fergusonite YNbO4 (#15); DFT (PBEsol); mean atomic volume 12.1 Å3/atom [experiment: volume = 12.22 Å³/atom (diffraction)]